First-principles data

| Crystal | Space group | Method | Calculated band gap [eV] | experiment |
|---|---|---|---|---|
| CeZrRe₄ | P3̄m1 | GGA-PBE | 0.00 | - |
| Na3YBr6 | Fddd | r2SCAN+rVV10 | 4.65 | - |
| Li₃GaO₃ | P3̄1m | HSE | 5.28 | - |
| cubic antiperovskite Li₃OCl | - | DD-r2SCANH | 8.32 | - |
| Ti3Au2C2 | R-3m | HSE | 0.00 | - |
| maldonite (Au₂Bi) | - | r2SCAN+rVV10 | 0.00 | band gap 0 eV (a metal, no gap) |
| TlBi₂CuS₄ | Cm | r²SCAN | 0.65 | - |
| KBr₂F | P6̄m2 | r²SCAN | 2.10 | - |